As measured, Cd1 S1 (F-43m) at ambient pressure has a volume of 24.81 Å³/atom (diffraction). According to RPBE, Cd1 S1 (P6<sub>3</sub>mc, hexagonal) (pressurized to 1 GPa) has a volume of 27 Å³/atom. As measured, unstrained BAs (F-43m) has a volume of 13.63 Å³/atom (diffraction). According to GFN1-xTB (tight binding), BAs (P63/mmc) (-3% biaxial strain in the (0001) plane) has a volume of 16 Å³/atom. At the MACE-MPA-0 (machine-learned potential) level, Au1 Sc1 Se1 Te1 (P3m1, trigonal) (pressurized to 2 GPa) shows a volume of 28 Å³/atom. When B1 Re3 (Cmcm) at ambient pressure is measured, the volume is 12.21 Å³/atom (diffraction). At the DFT (PBE) level, B1 Re3 (Cmcm, orthorhombic) (pressurized to 8 GPa) shows a volume of 12 Å³/atom. When Ag1 Au1 Cd2 (Fm-3m) is measured, the volume is 18.35 Å³/atom (diffraction). According to optB88-vdW, Ag1 Au1 Cd2 (Fm-3m, cubic) has a volume of 20 Å³/atom. At the DFT (PBEsol) level, ordered Sn<sub>0.25</sub>Si<sub>0.75</sub> (R3m, rhombohedral) shows a volume of 23 Å³/atom. Experimentally, AuZn (Pm-3m) has a volume of 15.58 Å³/atom (diffraction). At the r2SCAN meta-GGA level, B2 AuZn (Pm-3m, cubic) shows a volume of 16 Å³/atom. According to r2SCAN meta-GGA, Ga2AlSb3 (P3m1) (+1% biaxial strain in the (10-10) plane) has a volume of 29 Å³/atom. At the PET-OMat-S (machine-learned potential) level, Cu1 In4 (C2/m, monoclinic) shows a volume of 24 Å³/atom. At the MACE-MPA-0 (machine-learned potential) level, Ag1 Al1 Cd2 Te4 (Pmm2, orthorhombic) shows a volume of 35 Å³/atom. According to DFT (PBE), Co1 Sb6 Te2 (P-62m, hexagonal) has a volume of 27 Å³/atom. At the GFN1-xTB (tight binding) level, B1 Ga3 In4 N8 (Pm, monoclinic) shows a volume of 14 Å³/atom. According to MEAM (force field), Fe1 Mn2 Ni1 (P4mm, tetragonal) (+1.5% strain applied along the [100] axis) has a volume of 12 Å³/atom. According to DFT (PBE), ZrAl2Sn (Pmm2) has a volume of 20 Å³/atom. According to PET-MAD-S 1.6 (machine-learned potential), C3 Si2 Ta1 (P3m1, trigonal) has a volume of 12 Å³/atom. According to DFT (PBEsol), ordered In<sub>0.5</sub>Ga<sub>0.5</sub>AlO<sub>3</sub> (Cm, monoclinic) has a volume of 11 Å³/atom. According to DFT (PBE), ordered CuZnAs<sub>0.25</sub>P<sub>0.75</sub> (P-43m, cubic) has a volume of 16 Å³/atom. When As1 In1 (F-43m) is measured, the volume is 27.79 Å³/atom (diffraction). According to revPBE+D3(BJ), As1 In1 has a volume of 28 Å³/atom. According to DFT-LDA, Ge1 Pb1 Sn2 (Pm, monoclinic) has a volume of 31 Å³/atom. At the DFT (PBE) level, Pb2 S4 Sn1 (Ama2, orthorhombic) shows a volume of 28 Å³/atom. According to DFT (PBE), ordered In<sub>0.5</sub>Ga<sub>0.5</sub>Te (I222, orthorhombic) (+1.6% isotropic strain within the (001) plane) has a volume of 32 Å³/atom. As measured, unstrained Mg1 W1 (P2/c) has a volume of 32.58 Å³/atom (diffraction). At the DFT (PBEsol) level, Mg1 W1 (Cmmm, orthorhombic) (-1.5% isotropic strain within the (001) plane) shows a volume of 16 Å³/atom. At the LAK level, Cu1 Ge1 Li2 (F-43m, cubic) shows a volume of 13 Å³/atom. When SnF2 (P212121) is measured, the volume is 18.11 Å³/atom (diffraction). At the PET-OMAD-S (machine-learned potential) level, SnF2 (P42/mnm) shows a volume of 19 Å³/atom. At the DFT (PBE) level, Ge4 Ti1 V1 (F222, orthorhombic) shows a volume of 15 Å³/atom. According to PET-OMat-S (machine-learned potential), Al1 As1 B1 N1 (P3m1, trigonal) (pressurized to 5 GPa) has a volume of 12 Å³/atom. At the r2SCAN meta-GGA level, ordered Mg<sub>0.4</sub>Zn<sub>0.6</sub>O (Imm2, orthorhombic) (+0.5% isotropic strain within the (001) plane) shows a volume of 12 Å³/atom. Experimentally, As2 O7 Zn2 (C2/c) has a volume of 12.13 Å³/atom (240 K, diffraction). According to CHGNet 0.3.0 (machine-learned potential), As2 O7 Zn2 (C2/m, monoclinic) has a volume of 12 Å³/atom. At the r2SCAN meta-GGA level, ordered CuAl<sub>0.5</sub>Ga<sub>0.5</sub>O<sub>2</sub> (P-3m1, trigonal) shows a volume of 11 Å³/atom. At the PET-MAD-S 1.6 (machine-learned potential) level, ordered Ge<sub>0.5</sub>Si<sub>0.5</sub>O<sub>2</sub> (P2<sub>1</sub>, monoclinic) (+2% isotropic strain within the (001) plane) shows a volume of 15 Å³/atom. According to DFT (PBEsol), BaMn2As2 (I4/mmm) (+1% biaxial strain in the (001) plane) has a volume of 21 Å³/atom. At the PBE+D3(BJ) level, ordered Ga<sub>0.4</sub>Al<sub>0.6</sub>As<sub>0.8</sub>P<sub>0.2</sub> (R3m, rhombohedral) shows a volume of 22 Å³/atom.